| formula | space group | system | functional | result | expt. |
|---|---|---|---|---|---|
| W3Ti2Si2C7 | R3m, rhombohedral | at 6 gigapascals | DFT-r2SCAN | lattice parameter a 3.167 angstrom; lattice parameter c 57.59 angstrom; mass density 7.842 g/cm3; mean nearest-neighbour distance 1.950 angstrom; shortest bond length from W to its first coordination sphere 1.972 angstrom; maximum distance from W to its first-shell neighbors 2.075 angstrom | - |
| low-temperature monoclinic BaBiO3 | P2_1/c, monoclinic | biaxially strained by +1% in the (001) plane | DFT-r2SCAN | lattice parameter a 6.264 angstrom; b-axis lattice constant 6.224 angstrom; lattice parameter c 10.65 angstrom; mass density 7.778 g/cm3; mean nearest-neighbour distance 2.269 angstrom; shortest bond length from Bi to its first coordination sphere 2.126 angstrom | unstrained BaBiO3 (orthorhombic): density = 7.88 g/cm³ |
| W2VSe4Te2 | P3m1 | - | r²SCAN+rVV10 | lattice parameter a 3.380 angstrom; lattice parameter c 20.79 angstrom; mass density 7.990 g/cm3; mean nearest-neighbour distance 2.584 angstrom | - |
| Zn2SiO4 | I-42d | at 7.5 GPa | DFT-HSE06 | lattice parameter a 6.930 angstrom; lattice parameter c 6.394 angstrom; mass density 4.820 g/cm3; mean nearest-neighbour distance 1.716 angstrom; shortest bond length from Zn to its first coordination sphere 1.944 angstrom; maximum distance from Zn to its first-shell neighbors 1.945 angstrom | Zn2SiO4 (I-42d) at ambient pressure: a = 7.007, c = 6.464 Å (diffraction structure refinement); Zn2SiO4 (willemite, R-3) at ambient pressure: density = 4 g/cm³ (specific gravity of mineral) |
| Cd4ZnO5 | R3m | at 8 GPa | DFT-r2SCAN | lattice parameter a 3.402 angstrom; lattice parameter c 43.54 angstrom; mass density 6.792 g/cm3; mean nearest-neighbour distance 2.080 angstrom; shortest bond length from Cd to its first coordination sphere 2.134 angstrom; maximum distance from Cd to its first-shell neighbors 2.160 angstrom | - |
| C18H8N4O2 | C2/m, monoclinic | -2% [100] uniaxial strain | r²SCAN+D3(BJ) | lattice parameter a 10.13 angstrom; b-axis lattice constant 15.95 angstrom; lattice parameter c 3.782 angstrom; mass density 1.700 g/cm3; mean nearest-neighbour distance 1.201 angstrom; shortest bond length from N to its first coordination sphere 1.311 angstrom | C18H8N4O2 (C2/m): a = 10.591, b = 16.035, c = 3.802 Å (296 K, X-ray diffraction, on the paper's own axes) |
| CaLaRu4Ge4 | P4/mmm, tetragonal | - | DFT-PBEsol | lattice parameter a 4.259 angstrom; lattice parameter c 9.961 angstrom; mass density 8.032 g/cm3; mean nearest-neighbour distance 2.593 angstrom | - |
| Mg6Si2NF | Fm-3m, cubic | biaxially strained by +0.8% in the (111) plane | DFT-r2SCAN | lattice parameter a 8.557 angstrom; mass density 2.492 g/cm3; mean nearest-neighbour distance 2.268 angstrom; shortest bond length from Si to its first coordination sphere 3.012 angstrom; maximum distance from Si to its first-shell neighbors 3.038 angstrom; lattice strain perpendicular to the (111) planes -0.397 % | - |
| Mo3Se2Te4 | P-6m2, hexagonal | - | r²SCAN+rVV10 | lattice parameter a 3.457 angstrom; lattice parameter c 21.45 angstrom; mass density 7.153 g/cm3; mean nearest-neighbour distance 2.658 angstrom | - |
| B5Al3PSb7 | Pmm2, orthorhombic | - | DFT-r2SCAN | lattice parameter a 3.871 angstrom; b-axis lattice constant 7.810 angstrom; lattice parameter c 11.21 angstrom; mass density 4.989 g/cm3; mean nearest-neighbour distance 2.309 angstrom; shortest bond length from P to its first coordination sphere 2.034 angstrom | - |
| CH6N4O4 | P21/c | at 4 GPa | HSE06+D3 | lattice parameter a 3.429 angstrom; b-axis lattice constant 13.27 angstrom; lattice parameter c 10.40 angstrom; mass density 1.987 g/cm3; mean nearest-neighbour distance 1.122 angstrom; shortest bond length from O to its first coordination sphere 1.246 angstrom | CH6N4O4 (P21/c): a = 3.701, b = 13.875 Å (single crystal, 296 K, single-crystal X-ray diffraction, on the paper's own axes) |
| AlAu3O6 | C2/m | - | DFT-HSE06 | lattice parameter a 9.097 angstrom; b-axis lattice constant 6.100 angstrom; lattice parameter c 4.413 angstrom; mass density 9.683 g/cm3; mean nearest-neighbour distance 1.928 angstrom; angle between the a and c axes of the conventional cell 90.65 ° | - |